| Crystal | Space group | System | Method | Remark | Volume per atom [Å³/atom] | measured |
|---|---|---|---|---|---|---|
| In2SiGeO6 | P31m | - | r2SCAN | - | 14.1 | - |
| Na₂InAlSeS₃ | P1 | - | PET-OMAD-S (machine-learned potential) | - | 25.0 | - |
| ordered Ge₀.₂₅Si₀.₇₅ | R3m | - | GFN1-xTB (tight binding) | - | 22.5 | - |
| ordered Sn₀.₁₂₅Si₀.₈₇₅ | P4̄m2 | -1.2% biaxial strain in the (001) plane | GFN1-xTB (tight binding) | - | 22.8 | - |
| As₂Se₃ (arsenic triselenide) | P3̄m1 | +0.8% biaxial strain in the (0001) plane | SevenNet-l3i5+D3(BJ) (machine-learned potential) | - | 23.3 | unstrained As2Se3 (P21/c): volume 25.93 Å³/atom (diffraction) |
| In₂SnPb | I4̄m2 | - | SOGGA | - | 26.6 | - |
| NaLiCu₂S₂ | Imm2 | - | PBEsol | - | 16.1 | - |
| NaLi₃B₂F₁₀ | C2/m | +1% biaxial strain in the (001) plane | BEEF-vdW | - | 11.6 | - |
| Li₃NbO₄ (lithium orthoniobate) | C2/m | - | PBEsol | - | 9.2 | volume 9.48 Å³/atom (300 K, diffraction) |
| Sr₂KTl₃O₄ | Cm | - | HSE06+D3(BJ) | - | 19.8 | - |
| Na₃Hg₂In₃Te₈ | P4̄ | at 1.5 GPa | rev-vdW-DF2 | - | 36.4 | - |
| RuSn₂ | I4/mcm | - | PET-OMAD-S (machine-learned potential) | - | 19.2 | volume 19.37 Å³/atom (diffraction) |
| Mg₂CdZn₂Se₅ | R3m | +1.5% biaxial strain in the (0001) plane | PBEsol+D3(BJ) | - | 25.1 | - |
| Ga₄As₂BiP | I4̄ | - | PBEsol | - | 23.9 | - |
| LaGaAl₃ | I4mm | - | PBEsol+D3(BJ) | - | 19.7 | - |
| GeIrF₆ | R3̄ | - | PBEsol | doubtful | 13.7 | - |